Simulation summary

SevenNet-l3i5 (machine-learned potential) gives neutral Zn on the Mg site (site 2 of 2) in MgZnO2 (P3m1) (32-atom host supercell, chemical potentials taken from the elemental phases) a formation energy E_f of 2.36 eV. GGA-PBEsol gives Fe substituting for Ni in PtNiF4 (Cmmm) (1 in 4) (remark: doubtful: the moment doesn't fit the electron count, so bands are partly filled on this k-mesh) a total spin magnetic moment of the cell of 2.883 Bohr magnetons and a highest spin moment of any atom of 3.396 Bohr magnetons. GGA-PBE predicts that HfSnO4 (Cmmm) has an orientationally averaged electronic relative permittivity εr,∞ of 4.526 and a long-wavelength index of refraction (isotropic average) of 2.127. GGA-PBE gives a Hg-on-In substitution in InGaN2 (P3m1) (1-in-9 replacement) a substitutional energy of 3.35 eV. As measured, SnSSe (alloy, P-3m1) has a band gap of 1.59 eV (nanostructure, diffuse reflectance). LDA gives a sheet of Janus SnSSe (P3m1) (2 layers) a theoretical Eg of 0.77 eV. In experiments on bulk GaSb (zinc-blende, F-43m), the band gap is 0.68 eV (direct). PW91 predicts that zinc-blende gallium antimonide(110) surface (8.8 Å thick film) has a theoretical Eg of 0.60 eV. r²SCAN predicts that Hf2Ni3Si4 (Cmce) has a unit-cell edge length a of 5.147 Å, a cell length b of 13.57 Å, a unit cell dimension c of 6.822 Å, a crystal density of 8.998 g/cc, an average nearest-neighbor distance of 2.401 Å and a shortest interatomic distance d_min of 2.273 Å. WC gives a (010) slab of titanium orthosilicate (TiSiO4) (Pmc2_1) (15.3 Å thick film) an EA of 3.38 eV. GGA-PBEsol predicts that Cs6TeSF2 (Fm-3m) has a cell volume per atom of 36.3 Å³/atom. optB86b-vdW predicts that a (001) thin film of nickel monosilicide (NiSi) (ca. 11 Å thick, outermost nickel exchanged for platinum) has a theoretical Eg of 0.00 eV. HSE gives a S-on-Br substitution in a sheet of gold(I) bromide (AuBr) (1-in-18 replacement) (remark: doubtful: the cells may be in different spin or electronic states, so their differences needn't come from the stated change) a theoretical maximum bandgap in the neighbourhood of the Fermi energy of 2.472 eV. As measured, the (001) surface of Ir (Fm-3m) has a work function of 5.67 eV (fcc, single crystal, (001) face). AM05 gives fcc iridium(001) surface (5.8 Å thick film) an electron work function of 5.38 eV. PW91 gives Sc2InN3 (P-3m1) a theoretical maximum bandgap in the neighbourhood of the Fermi energy of 0.504 eV and a theoretical E_gap (HOMO-LUMO) of 0.504 eV. PET-OMat-S+D3(BJ) (machine-learned potential) predicts that CsSrI2Cl (Pm) (remark: doubtful: the cell and its end members may not have kept one structure) has an energy of mixing ΔE_mix (reference states: CsSrCl3 and CsSrI3, both in space group P1) of -3.691 meV/atom. PBE+U+D3(BJ) predicts that Cu2InAlO4(10-10) surface (P-3m1) (5.4 Å thick film) has a VBM depth below vacuum of 5.27 eV. When Au (Fm-3m) is measured, the mean surface energy is 1.4 J/m² (solid-vapor). PET-MAD-S 1.6 (machine-learned potential) predicts that fcc gold(111) surface (14.1 Å thick film) has an E_surf of 0.83 J m⁻². GGA-PBEsol gives a neutral Si vacancy in LaZn3Si2 (P6/mmm) (36-atom cell, from the pure elements) a formation energy E_f of -0.10 eV. Experimentally, PdPb2 (I4/mcm) has a volume of 22.95 Å³/atom (diffraction). MACE-MPA-0 (machine-learned potential) predicts that PdPb2 (I4/mcm) has a cell volume per atom of 24.3 Å³/atom. GGA-PBE predicts that Pb5S3Te2 (R-3m) has a direction-averaged hole mass mh (harmonic mean) of 0.125 mₑ. PET-OMat-S (machine-learned potential) gives a neutral Hg vacancy (site 3 of 3) in Hg4SnGeSe8 (C2) (28-atom cell, from the pure elements) a formation energy E_f of 1.33 eV. GGA-PBE predicts that N substituting for As (next to 4 Ga) in InGa2AlAs4 (R3m) (1 in 16) has a theoretical E_gap (HOMO-LUMO) of 0.000 eV. GGA-PBEsol gives Sc2AsPO8 (I-4m2) a cell volume per atom of 11.1 Å³/atom. LDA predicts that a nanosheet of PbSnBr6 (R3) (2 monolayers) has a cleavage energy Ecl of 0.23 J m⁻². In experiments on undoped CdZnSe2 (alloy, F-43m), the band gap is 2.1 eV (experimental value quoted from Adachi's 2009 compilation). PW91 predicts that neutral Zn on the Cd site in CdZnSe2 (P-4m2) (cell size N_atoms = 32) has a theoretical maximum bandgap in the neighbourhood of the Fermi energy of 0.856 eV and a theoretical E_gap (HOMO-LUMO) of 0.856 eV. MACE-MPA-0 (machine-learned potential) predicts that cobalt distannide (CoSn2) (I4/mcm) has a ΔEf of -0.07 eV atom⁻¹. optB88-vdW gives a neutral native F interstitial in α-calcium fluoride (cell size N_atoms = 24) a total spin magnetic moment of the cell of 1 Bohr magnetons and a highest spin moment of any atom of 0.460 Bohr magnetons. As measured, TlI (Cmcm) has a volume of 38.86 Å³/atom (diffraction). rev-vdW-DF2 predicts that yellow thallium iodide has a cell volume per atom of 39.0 Å³/atom. GGA-PBE gives Ti2Ag(001) surface (I4/mmm) (17.9 Å thick film) an electron work function of 3.91 eV. r²SCAN predicts that zinc-blende AlP (F-43m) has a cell volume per atom of 20.6 Å³/atom. GGA-PBE gives the (11-20) surface of SrCaSTe (R3m) (11.0 Å film) an E_surf of 0.63 J m⁻². PET-OMAD-S (machine-learned potential) gives LuScSbBi (R3m) a single-crystal elastic constant C44 of 45.12 GPa, a Poisson's ratio (Voigt–Reuss–Hill average) of 0.323, a longitudinal sound velocity vl (polycrystalline) of 3.173 km s⁻¹, a shear sound speed (polycrystalline) of 1.623 km s⁻¹ and a Debye temperature ΘD from the average sound velocity of 180.6 K. LDA predicts that a (100) slab of hafnium titanate (HfTiO4) (P-42_1m) (4.7 Å thick film) has an average nearest-neighbor distance of 1.838 Å, a slab thickness d between the centres of the outermost atoms of 4.170 Å and a shortest interatomic distance d_min of 1.799 Å.